Simulation summary

When V2Mn4GeSi [P4/mmm] is calculated with r2SCAN, the K<sub>0</sub> is 253 GPa.
When magnesium hafnium nitride (MgHfN<sub>2</sub>) [P3m1, trigonal] ((11-20) biaxial strain, ε = -0.5%) is calculated with PET-MAD-S 1.6 (machine-learned potential), the strain energy E<sub>s</sub> is 0.761 meV per atom and the average in-plane stress (tensile positive) is -1.959 GPa.
When BaSrPb intermetallic [P4/nmm, tetragonal] (with the lattice vectors of BaCaPb) is calculated with PBEsol, the C<sub>44</sub> is 9.91 GPa, the VRH Poisson's ratio is 0.311, the polycrystalline P-wave velocity is 2.815 km/s, the transverse sound velocity v<sub>t</sub> of the polycrystalline aggregate is 1.474 km/s and the θ<sub>D</sub>^el is 145.7 K.
We ran MACE-MPA-0 (machine-learned potential) on Fe<sub>3</sub>CoPt<sub>2</sub>Ni<sub>2</sub> intermetallic [Pmmm, orthorhombic] (ε_[100] = +1.5%, uniaxial) and found that its average volume per atom is 13 A^3/atom.
We ran PBEsol on TaTi<sub>3</sub>Si<sub>4</sub>C<sub>8</sub> [R3m, rhombohedral] (external pressure of 2 GPa) and found that its average volume per atom is 12 A^3/atom.
We ran BEEF-vdW on Sr<sub>2</sub>TaNO<sub>3</sub> [Immm, orthorhombic] (external pressure of 2 GPa) (remark: doubtful) and found that its m<sub>e</sub>* is 0.27 mₑ.
We ran SevenNet-0 (machine-learned potential) on B1 scandium antimonide and found that its polycrystalline P-wave velocity is 3.631 km/s, its transverse sound velocity v<sub>t</sub> of the polycrystalline aggregate is 1.562 km/s and its θ<sub>D</sub>^el is 177.7 K.
We ran r2SCAN on B20 CrGe [P213] (spins parallel) and found that its electronic DOS in a window of about ±0.2 eV centered on the Fermi energy is 0.522 states/eV per atom, its spin polarization ratio near the Fermi energy is -37.96 % and its largest atomic spin magnetic moment is 1.964 μB.
We ran revTPSS on Hf<sub>2</sub>Zn<sub>3</sub>Al<sub>3</sub> intermetallic [Pmmm, orthorhombic] and found that its calculated VBM–CBM gap is 0.0 eV.
We ran rSCAN on NbCo4Ga3 [I4/mmm] and found that its electronic DOS in a window of about ±0.2 eV centered on the Fermi energy is 0.296 states/eV per atom, its spin polarization ratio near the Fermi energy is 19.01 % and its largest atomic spin magnetic moment is 0.813 μB.
When zirconium molybdate [P-3m1, trigonal] (ε = +2% along [1-100], all other strain components zero) is calculated with vdW-DF-C09 (remark: doubtful), the m<sub>h</sub>* (harmonic average over directions) is 4.401 mₑ.
When fcc Ar [Fm-3m] is calculated with r2SCAN+D3(BJ) (remark: doubtful), the m<sub>h</sub>* (harmonic average over directions) is 2.756 mₑ.
We ran Stillinger-Weber (force field) on Zn<sub>3</sub>S<sub>2</sub>Se [P6<sub>3</sub>mc, hexagonal] and found that its average volume per atom is 21 A^3/atom.
In the lab, FeCoSn (P63/mmc) shows a saturation moment per atom of 0.98 μB (polycrystal, 5 K, SQUID magnetometry). We ran PBEsol on FeCoSn intermetallic [P3m1, trigonal] and found that its net magnetization is 1.0 μ_B/atom.
When MgZnHg<sub>2</sub>SeTe<sub>3</sub> [Aem2, orthorhombic] is calculated with HSE06, the mass density is 6.291 g/cm^3, the average nearest-neighbor distance is 2.646 Å, the lattice constant a is 8.913 Å, the lattice parameter b is 8.955 Å and the unit-cell parameter c is 12.60 Å.
When ZrMoS2Te2 [P-6m2] (on the lattice of TiMoS2Te2) is calculated with rev-vdW-DF2, the electronic DOS in a window of about ±0.2 eV centered on the Fermi energy is 0.585 states/eV per atom.
We ran r2SCAN+D3(BJ) on C<sub>3</sub>H<sub>5</sub>NTe<sub>2</sub> [P-1, triclinic] (with the lattice vectors of C<sub>3</sub>H<sub>5</sub>NSe<sub>2</sub>) and found that its average nearest-neighbor distance is 1.276 Å and its average Te-site bond length (first coordination sphere) is 2.092 Å.
We ran PBEsol on LaErCu2Si2 [P-3m1] and found that its electronic DOS in a window of about ±0.2 eV centered on the Fermi energy is 1.464 states/eV per atom, its spin polarization ratio near the Fermi energy is -80.53 % and its largest atomic spin magnetic moment is 2.614 μB.
When C<sub>8</sub>H<sub>8</sub>Br<sub>4</sub> [P2<sub>1</sub>/c, monoclinic] ((001) biaxial strain, ε = +1.5%) is calculated with TPSSh, the calculated direct band gap is 4.363 eV.
We ran r2SCAN on SrB6 [Pm-3m] (-2.25% uniaxial strain along [110]) and found that its softest optical mode frequency at q = 0 (negative if unstable) is 157.9 cm-1.
When Mg<sub>2</sub>ZnAl intermetallic [P4mm, tetragonal] is calculated with PBEsol, the calculated VBM–CBM gap is 0.0 eV.
We ran MACE-MPA-0 (machine-learned potential) on magnesium mercury zinc sulfide (Mg<sub>2</sub>HgZnS<sub>4</sub>) [P3m1, trigonal] (remark: without LO-TO splitting) and found that its highest-frequency Γ mode without LO–TO splitting is 360 cm-1.
When Zr2Si [Pnma] (-1.2% biaxial strain in the (001) plane) is calculated with LDA, the electronic DOS in a window of about ±0.4 eV centered on the Fermi energy is 1.015 states/eV per atom.
We ran PBEsol on scandium tin oxide (Sc<sub>2</sub>Sn<sub>2</sub>O<sub>7</sub>) [C2/m, monoclinic] (remark: without LO-TO splitting) and found that its highest-frequency Γ mode without LO–TO splitting is 936 cm-1.